First-principles data

Compound & Symmetry & System & Method & Remark & Volume [Å³/atom] & expt. \\
\hline
monoclinic TlGaCl$_2$F$_4$ & C2/m & - & BLYP & - & 18.8 & - \\
chalcopyrite GaSb$_{0.5}$As$_{0.5}$ & - & - & SevenNet-l3i5 (machine-learned potential) & - & 26.6 & - \\
tetragonal AlP & P4$_2$/mnm & -1.5% [001] uniaxial strain & GGA-PBEsol & - & 21.3 & - \\
Ti6HfAl & P-6m2 & +0.5% biaxial strain in the (0001) plane & HSE & - & 17.8 & - \\
trigonal Cd$_2$HgS$_3$ & P3m1 & - & PET-OMAD-S (machine-learned potential) & - & 24.9 & - \\
trigonal AlBN$_2$ & P3m1 & +0.5% (0001) biaxial strain & GGA-PBEsol & - & 8.3 & - \\
gamma′-GaSe & R$\bar{3}$m & at p = 1 GPa & PET-OMAD-S+D3(BJ) (machine-learned potential) & - & 22.4 & GaSe (P63/mmc) at ambient pressure: volume = 24.13 Å³/atom (diffraction) \\
orthorhombic AgMg$_4$Zn & Cmmm & - & MACE-MPA-0 (machine-learned potential) & - & 19.8 & - \\
trigonal Mg$_2$Cu$_3$Sb & P$\bar{3}$m1 & - & r2SCAN+SOC & - & 16.2 & - \\
TiAg2BeSe4 & I-4 & - & CAM-B3LYP & - & 23.8 & - \\
tetragonal Ca$_2$RhNiGe$_2$ & P$\bar{4}$m2 & - & AM05 & - & 19.3 & - \\
orthorhombic ordered Sn$_{0.25}$Si$_{0.75}$O$_2$ & Pmmm & - & LDA & - & 8.8 & - \\
1T-PdTe$_2$ & - & +1% [11$\bar{2}$0] uniaxial strain & rev-vdW-DF2 & - & 25.9 & unstrained PdTe2 (P-3m1): volume = 23.90 Å³/atom (113 K, diffraction) \\
tetragonal MgGa$_2$SiN$_4$ & I$\bar{4}$2m & +3% (001) biaxial strain & r²SCAN & - & 11.2 & - \\
tetragonal NaMgAsO$_4$ & I$\bar{4}$ & at p = 20 GPa & r²SCAN & - & 11.2 & - \\
triclinic AgSnF$_6$ & P$\bar{1}$ & - & GGA-PBEsol & doubtful & 15.4 & volume = 14.73 Å³/atom (diffraction) \\
tetragonal MgPdZn$_2$ & P4/mmm & - & HISS & - & 15.2 & - \\
In2SnSb & R3m & - & MACE-MPA-0 (machine-learned potential) & - & 30.4 & - \\
cubic PtAg$_3$ & Pm$\bar{3}$m & - & GGA-PBEsol & - & 16.1 & - \\
monoclinic Na$_2$YBiTe$_3$Se & Pm & +2% (010) biaxial strain & PET-MAD-S 1.6 (machine-learned potential) & - & 31.9 & - \\
trigonal CuScSe$_2$ & P3m1 & - & r²SCAN & - & 24.7 & - \\
Cd2NiRh & P4/mmm & - & GGA-PBEsol & - & 15.2 & - \\
rhombohedral Li$_4$AgBr$_5$ & R3m & - & vdW-DF-C09 & - & 26.2 & - \\
tetragonal Li$_2$InI$_3$ & P$\bar{4}$m2 & at p = 4 GPa & PET-OMAD-S (machine-learned potential) & - & 27.8 & - \\
γ-TaNO & - & -1.6% (001) biaxial strain & CHGNet 0.3.0+D3(BJ) (machine-learned potential) & - & 13.2 & unstrained TaNO (C2/m): volume = 13.51 Å³/atom (diffraction) \\
hexagonal CsAcSe$_2$ & P6$_3$/mmc & - & TPSS & - & 39.1 & - \\
AgZn3InSe5 & P1 & - & GGA-PBEsol & - & 24.2 & - \\
Ti2Co2Cu & Immm & - & r2SCAN+rVV10 & - & 13.0 & - \\
SrYInSnO6 & R3 & - & GGA-PBEsol & - & 14.0 & - \\
tetragonal CaPd$_2$PAs & I4mm & - & r²SCAN & - & 17.8 & - \\
rhombohedral Al$_7$P$_2$As$_3$Sb$_2$ & R3m & +3% (10$\bar{1}$0) biaxial strain & r²SCAN & - & 25.0 & - \\
RhTeS2 & C2/m & - & r²SCAN & - & 21.2 & - \\